Simulation summary

MACE-MPA-0 (machine-learned potential) gives LuSc₃S₄ in Pm3̄m, no. 221 a bulk modulus of 103 GPa. DFT-PBEsol gives a (010) slab of niobium diarsenide in C2/m, no. 12 (3.4 Å thick) (remark: doubtful: it includes the strain energy of another functional's geometry) a surface energy of 1.43 J/m². PBE+D3(BJ) predicts that a 2D slab of WSTe in R3m, no. 160 (3 layers thick) has a mean distance to the nearest neighbour of 2.524 Å, a height between the outermost atoms of 16.25 Å and a mean spacing of the layers of 6.423 Å. DFT-PBEsol gives a (112̄0) slab of silver chromium diselenide in R3m, no. 160 (7.5 Å thick) (remark: doubtful: it includes the strain energy of another functional's geometry) a surface energy of 0.62 J/m². DFT-r2SCAN predicts that a (110) slab of niobium(IV) carbide in F4̄3m, no. 216 (5.1 Å thick) has a density of states within about 0.2 eV of the Fermi level of 0.579 states/eV per atom. PBE+D3(BJ) gives a 2D slab of Ca₂CuO₂Br₂ in I4/mmm, no. 139 (number of layers: 1) a cleavage energy of 0.34 J/m². DFT-r2SCAN predicts that a (100) slab of ThCu₂Si₂ in I4/mmm, no. 139 (8.2 Å thick) has a work function of 4.06 eV. DFT-PBE predicts that the (10-10) surface of Ge3Sn in P-3m1 (14.4 Å film, hydrogen-capped) (remark: doubtful: it includes the strain energy of another functional's geometry) has a surface energy relative to the bulk and H2 molecules of 0.326 J/m². DFT-PBE predicts that the (11-20) surface of Mg3SSe2 in P3m1 (8.3 Å film) has an electron affinity of 3.40 eV. MEAM (force field) gives NiCu₄ in C2/m, no. 12 (remark: without LO-TO splitting) a top optical phonon of 249 cm⁻¹. PBE0@PBE gives a (110)-oriented slab of aluminum arsenide (≈12 Å thick, As → Sb substitution at the outermost As sites) an electron affinity of 3.74 eV. DFT-PBEsol gives Zn_Li in NaLiNb₂O₆ in R3, no. 146 (1 of 4 replaced) a lattice constant a of 5.333 Å, a lattice constant c of 13.76 Å, a mean distance from the doped site to its 6 nearest neighbours of 2.194 Å and a change in volume per atom of -0.355 %. SevenNet-0 (machine-learned potential) predicts that Se_Sb in ordered AlAs₀.₇₅Sb₀.₂₅ in Pmm2, no. 25 (1 of 4 replaced) has a substitution energy of -1.00 eV. CHGNet 0.3.0 (machine-learned potential) predicts that CuAu-ordered Al₀.₅Ga₀.₅N has a volume of 11.2 Å³ per atom. DFT-PBE predicts that Ba₂PbTi₃O₉ in P3m1, no. 156 has a highest zone-centre vibration of the computed cell of 758.8 cm⁻¹. DFT-PBEsol predicts that a (110) slab of WGeSi in I4mm, no. 107 (4.6 Å thick) has a surface energy of 2.14 J/m². DFT-PBE gives HfZrSi4 in Pmma a density of states within about 0.4 eV of the Fermi level of 0.252 states/eV per atom. DFT-r2SCAN gives a neutral Sb vacancy (site 2 of 2) in Ga5As3Sb2 in Cm (30-atom cell, from the pure elements) (remark: doubtful: it includes the strain energy of another functional's geometry) a defect formation energy of 2.96 eV. DFT-r2SCAN gives ZrTe2 in P-3m1 a density of states within about 0.4 eV of the Fermi level of 0.287 states/eV per atom. rev-vdW-DF2 predicts that WZr₃Se₈ in Pmm2, no. 25 has a density of states within about 0.4 eV of the Fermi level of 0.493 states/eV per atom. DFT-PBEsol predicts that the (010) surface of Sc2In3AlN6 in C2/m (4.8 Å film) has a surface energy of 2.11 J/m². DFT-PBEsol gives bismuth manganite in R3c, no. 161 a density of states within about 0.4 eV of the Fermi level of 0.170 states/eV per atom, a spin polarisation near the Fermi level of 61.80 %, a shear modulus (Hill average) of 52.60 GPa, a Young's modulus (Hill average) of 139.1 GPa, an elastic constant C11 of 238.2 GPa and an elastic constant C12 of 140.5 GPa. DFT-PBE gives Ge_Tl (site 5 of 5) in Li₆CdTl₅ in P3m1, no. 156 (1 of 15 replaced) a substitution energy of -0.01 eV. DFT-PBE gives neutral V_Ge (site 3 of 3) in ordered Ge₀.₇₅Si₀.₂₅ in R3̄m, no. 166 (32 atoms per supercell) a mean outward shift of the defect site's first shell of neighbours of -0.195 Å and a largest shift of a host atom of 0.388 Å. WC predicts that a 2D slab of Ge₂SiH has an ionization potential of 4.56 eV. DFT-PBEsol predicts that Ga₃AsBi₂ in Imm2, no. 44 has a volume of 28.5 Å³ per atom. DFT (LDA) predicts that a (112̄0) slab of CaMg₂Bi₂ in P3̄m1, no. 164 (7.2 Å thick) (remark: doubtful: it includes the strain energy of another functional's geometry) has a surface energy of 0.69 J/m². DFT-PBE gives Hf₂TiSi₃C₆ in Cm, no. 8 a calculated band gap of 1.15 eV. DFT-PBEsol gives a (111) slab of ruthenium metal in Fm3̄m, no. 225 (6.5 Å thick) a surface energy of 2.67 J/m². In experiments on MnB (Pnma), a = 5.539, b = 2.962, c = 4.127 Å (single crystal, 295 K, single-crystal X-ray diffraction, on the paper's own axes) and the density is 6.2 g/cm³ (288 K). DFT-PBEsol gives β-manganese monoboride a lattice constant a of 5.365 Å, a lattice constant b of 2.962 Å, a lattice constant c of 4.073 Å, a density of 6.747 g/cm³, a mean distance to the nearest neighbour of 1.969 Å and a shortest distance between two atoms of 1.798 Å. HSE06+D3(BJ) predicts that the (100) surface of ZrTiO4 in Pmn21 (3.9 Å film) has an ionization potential of 8.66 eV. As measured, SiO2 (amorphous) has an ionisation energy of 9.4 eV. DFT-PBEsol predicts that the (001) surface of alpha-cristobalite SiO2 in P41212 (7.0 Å film) has an ionization potential of 8.07 eV.